compound & space group & case & experiment & theory & theoretical band gap [eV] \\
\hline
LaTaO4 & I41/a & +2.4% biaxial strain in the (001) plane & - & vdW-DF-cx & 4.52 \\
AlB$_{4}$P$_{3}$As$_{2}$ & R3m, rhombohedral & - & - & HSE06 & 0.94 \\
CaCl2-type platinum dioxide & - & -4.5% uniaxial strain along [001] & PtO2 (P-3m1): band gap = 1.8 eV (nanostructure, quoted from Jin et al.) & DD-r2SCANH & 1.49 \\
MgZn3S3Te & Pmn21 & - & - & DD-PBE0 & 3.33 \\
In$_{5}$N$_{2}$As$_{3}$ & R3m, rhombohedral & at 3 GPa & - & HSE03 & 0.00 \\
HgZn$_{3}$SeTe$_{3}$ & R3m, rhombohedral & - & - & r2SCANh & 0.79 \\
CuAl2-type AgIn$_{2}$ & - & -4.5% biaxial strain in the (110) plane & unstrained AgIn2 (C16, I4/mcm): band gap = 0 eV (a metal, no gap) & HISS & 0.00 \\
Hg3ZnSTe3 & Amm2 & - & - & HISS & 0.41 \\